Simulation summary

| crystal | space group | system | measured | functional | remark | theoretical band gap [eV] |
|---|---|---|---|---|---|---|
| rhombohedral ordered LiMg0.5Cd0.5N | R3m, rhombohedral | same cell size and shape as Li2MgZnN2 | - | mTASK | - | 2.06 |
| monoclinic Cu2SiS3 | Cc | +1.5% biaxial strain in the (001) plane | unstrained Cu2SiS3 (Cc): band gap = 2.56 eV (powder) | HSE06 | - | 2.50 |
| trigonal Zr4SnS7Se3 | P3m1, trigonal | - | - | HSE06+D3(BJ) | - | 1.17 |
| cubic Y3Tl | Pm-3m, cubic | under biaxial strain of +1.5% in the (111) plane, other dimensions fixed | - | HSE06 | - | 0.00 |
| orthorhombic CoAlPb | Pnma, orthorhombic | - | - | vdW-DF-C09 | - | 0.00 |
| orthorhombic CBr3F | Pnma, orthorhombic | - | - | PBEsol+D3(BJ) | - | 3.13 |
| rhombohedral H6VO3F3 | R3m, rhombohedral | at p = 3 GPa | - | HSE06 | doubtful | 3.46 |
| CuGaSnSe4 | I-4 | - | CuGaSnSe4 (tetragonal): band gap = 1.42 eV | PBEsol | - | 0.32 |
| CsCaSbCl6 | P312 | -0.5% biaxial strain in the (0001) plane | - | DD-r²SCANH | - | 5.99 |
| monoclinic C26H12Cl4GaTe14 | P21/m, monoclinic | - | - | PBEsol+D3(BJ) | - | 0.00 |
| tetragonal CO2 | P42/mnm, tetragonal | at p = 1 GPa | - | HSE06+D3 | - | 8.37 |
| tetragonal Ba2PH | P4/nmm, tetragonal | - | - | evGW0@r²SCAN | - | 1.44 |
| orthorhombic B5NPAs3 | Imm2, orthorhombic | - | - | HSE06 | - | 1.11 |
| Rb2K2MgBi2 | R-3m | - | - | SCAN | - | 0.41 |
| cubic LiBa4Bi3O12 | Im-3m, cubic | - | - | B3PW91 | - | 2.37 |
| monoclinic Hg2Be3Se3Te2 | Cm, monoclinic | uniaxial strain ε = -2% along [010] | - | evGW0@r²SCAN | - | 1.32 |
| trigonal ordered Sc0.125Al0.75Ga0.125N | P3m1, trigonal | - | - | PBEsol | - | 2.77 |
| rhombohedral Ga4B3As7 | R3m, rhombohedral | +2% (0001) biaxial strain | - | r2SCAN | - | 0.30 |
| trigonal VNbS2Se2 | P-3m1, trigonal | - | - | r2SCAN | - | 0.00 |
| MnN2Se2 | P-3m1 | - | - | HSE06 | - | 0.00 |
| orthorhombic Hf3AlAs | Cmcm, orthorhombic | - | - | HISS | - | 0.00 |
| tetragonal ordered Na0.5Li0.5BaNb2O6 | I4/mmm, tetragonal | - | - | TASK | - | 0.00 |
| La2AgAuO4 | P-1 | +1% uniaxial strain along [010] | - | DD-r²SCANH | - | 3.38 |
| ordered Sb2S0.5Se0.5Te2 | - | 2D form, uniaxially strained by -2% along a shortest lattice vector | - | HSE06@PBE | - | 1.15 |